{"formula": "LiBS2 (lithium metathioborate)", "sg": "I-42d, no. 122", "xc": "MACE-MPA-0 (machine-learned potential)", "volume [Å³ per atom]": 14.9}
{"formula": "Fe2LaO6Pb", "sg": "R32, no. 155", "xc": "PBEsol", "volume [Å³ per atom]": 11.1}
{"formula": "CoNi2Pt", "sg": "R-3m, no. 166", "xc": "PET-OMat-S (machine-learned potential)", "volume [Å³ per atom]": 12.3}
{"formula": "TiSnSe4", "sg": "Cmmm", "xc": "PBEsol", "energy of formation [eV per atom]": -0.55}
{"formula": "Pb2TiNbO6", "sg": "P4/mmm", "xc": "LDA", "energy of formation [eV per atom]": -2.50}
{"formula": "rutile germanium dioxide", "case": "(001) biaxial strain, ε = +0.75%", "xc": "PBE", "remark": "doubtful", "mean electronic relative permittivity": 4.596, "long-wavelength refractive index (mean over directions)": 2.144, "experiment": "unstrained GeO2 (P42/mnm): electronic permittivity = 4.1 (in the basal plane); unstrained GeO2 (tetragonal, rutile, P42/mnm): refractive index = 2.05"}
{"formula": "FeMo3N4", "sg": "P2/m, no. 10", "xc": "MACE-MPA-0 (machine-learned potential)", "bulk modulus [GPa]": 348}
{"formula": "AuLa", "sg": "Cmcm, no. 63", "case": "(001) biaxial strain, ε = +1%", "xc": "r2SCAN", "longest distance from La to its first shell of neighbours [Å]": 3.278, "strain normal to the (001) plane [%]": -1.180}
{"formula": "cubic cesium tin bromide", "sg": "Pm-3m, no. 221", "case": "-2% [110] uniaxial strain", "xc": "PBE", "remark": "without LO-TO splitting", "top optical phonon [cm⁻¹]": 43}
{"formula": "Co3Ni2Si10", "sg": "C2/m, no. 12", "case": "+2% [010] uniaxial strain", "xc": "PBE", "lattice constant a [Å]": 12.58, "lattice constant b [Å]": 3.875, "lattice constant c [Å]": 9.282, "density [g/cm³]": 4.876, "mean distance to the nearest neighbour [Å]": 2.312, "shortest distance from Si to its first shell of neighbours [Å]": 2.293}
{"formula": "Br3Cl3OsRb2", "sg": "Fmm2, no. 42", "case": "constrained to the K2OsCl3Br3 lattice", "xc": "r2SCAN", "density of states within about 0.2 eV of the Fermi level [states/eV per atom]": 0.344, "spin polarisation near the Fermi level [%]": -99.93, "largest spin moment on one atom [μB]": 1.528}
{"formula": "AgCu3Zr2", "sg": "P3m1, no. 156", "xc": "optB86b-vdW", "energy of formation [eV per atom]": 0.14}
{"formula": "CrVO4", "sg": "P-421m", "case": "+1.2% biaxial strain in the (100) plane", "xc": "PBEsol+U", "net moment [μB per atom]": 0.50}
{"formula": "O4SbSc", "sg": "Cmmm, no. 65", "case": "under +1.8% shear between [001] and [010]", "xc": "PBE", "mean distance to the nearest neighbour [Å]": 2.018, "shortest distance from O to its first shell of neighbours [Å]": 1.976, "longest distance from O to its first shell of neighbours [Å]": 2.180}
{"formula": "Li8O6W", "sg": "R-3, no. 148", "case": "(0001) biaxial strain, ε = -1.5%", "xc": "MACE-MPA-0 (machine-learned potential)", "volume [Å³ per atom]": 8.9}
{"formula": "GaN (gallium nitride)", "case": "(0001) biaxial strain, ε = +0.5%", "xc": "PBEsol", "lattice constant a [Å]": 3.197, "lattice constant c [Å]": 5.171, "density [g/cm³]": 6.074, "mean distance to the nearest neighbour [Å]": 1.951, "shortest distance from Ga to its first shell of neighbours [Å]": 1.951, "longest distance from Ga to its first shell of neighbours [Å]": 1.954, "experiment": "unstrained GaN (wurtzite, P63mc): a = 3.189, c = 5.186 Å (quoted experimental value), density = 6.15 g/cm³"}
{"formula": "ordered In0.5Al0.5N", "sg": "P3m1, no. 156", "case": "(10-10) biaxial strain, ε = -2%", "xc": "HSE06@PBE", "calculated smallest direct gap [eV]": 2.144, "experiment": "In0.5Al0.5N (alloy, wurtzite, P63mc): optical gap = 2.56 eV (film, sputtered on sapphire, degenerate n-type 10^20-10^21 cm-3, Burstein-Moss shifted)"}
{"formula": "MoSe3TeTi", "sg": "P3m1, no. 156", "case": "constrained to the WMoSe3Te lattice", "xc": "PBEsol", "density of states within about 0.2 eV of the Fermi level [states/eV per atom]": 0.335}
{"formula": "PI3 (phosphorus triiodide)", "sg": "P63, no. 173", "xc": "GLLB-SC", "remark": "doubtful", "hole mass (harmonic mean over directions) [m_e]": 1.831}
{"formula": "β1-trinickel silicide", "case": "(111) biaxial strain, ε = +3.6%", "xc": "PBEsol", "lattice constant a [Å]": 3.519, "density [g/cm³]": 7.796, "mean distance to the nearest neighbour [Å]": 2.441, "shortest distance from Ni to its first shell of neighbours [Å]": 2.441, "longest distance from Ni to its first shell of neighbours [Å]": 2.535, "strain normal to the (111) plane [%]": -2.258, "experiment": "unstrained Ni3Si (Cu3Au type, Pm-3m): a = 3.504 Å; unstrained Ni3Si (Pm-3m): density = 7.87 g/cm³"}
{"formula": "C5GeSi4Sn2", "sg": "Cm, no. 8", "xc": "r2SCAN", "calculated smallest direct gap [eV]": 0.265}
{"formula": "GeO8SiSn2", "sg": "Pmmn, no. 59", "xc": "MACE-MPA-0 (machine-learned potential)", "transverse speed of sound in a polycrystal [km/s]": 4.062, "elastic Debye temperature [K]": 611.4}
{"formula": "Hf3N8Si3", "sg": "Pm, no. 6", "xc": "PBEsol", "volume [Å³ per atom]": 13.1}
{"formula": "AlBNP", "sg": "P-6m2, no. 187", "xc": "rVV10", "remark": "doubtful: it relaxed to a cell whose proportions differ from the given one's by over 8%", "energy of formation [eV per atom]": -0.55}
{"formula": "CaBrCl (calcium bromide chloride)", "sg": "P2/m, no. 10", "case": "(001) biaxial strain, ε = +2.4%", "xc": "PBE", "calculated smallest direct gap [eV]": 4.809}
{"formula": "zinc-blende niobium nitride", "xc": "r2SCAN", "volume [Å³ per atom]": 13.4, "experiment": "NbN (Fm-3m): volume = 10.57 Å³/atom (diffraction)"}
{"formula": "CdSeO4 (cadmium selenate)", "sg": "Cmcm, no. 63", "case": "+2.25% [100] uniaxial strain", "xc": "HSE06@PBE", "calculated smallest direct gap [eV]": 3.818}
{"formula": "AgAs2CaCo", "sg": "I-4m2, no. 119", "case": "(110) biaxial strain, ε = -0.75%", "xc": "PBEsol", "remark": "not the ground state", "density of states within about 0.2 eV of the Fermi level [states/eV per atom]": 0.720, "spin polarisation near the Fermi level [%]": -47.73, "largest spin moment on one atom [μB]": 0.782, "energy relative to the unstrained cell [meV/atom]": 0.435, "mean in-plane stress, positive in tension [GPa]": -0.596}
{"formula": "β-tin nitride", "case": "initial space group P63/m", "xc": "r2SCAN", "volume [Å³ per atom]": 16.7}
{"formula": "AgCu5Pt2", "sg": "Cmmm, no. 65", "xc": "LDA", "density of states within about 0.2 eV of the Fermi level [states/eV per atom]": 0.378}
{"formula": "AlAs2Ga2InSb2", "sg": "Cm, no. 8", "case": "pressurized to 0.5 GPa", "xc": "PBE", "volume [Å³ per atom]": 28.0}
{"formula": "Au2Ag3In3", "sg": "Pmm2", "case": "-3% uniaxial strain along [100]", "xc": "vdW-DF-cx", "density of states within about 0.2 eV of the Fermi level [states/eV per atom]": 0.273}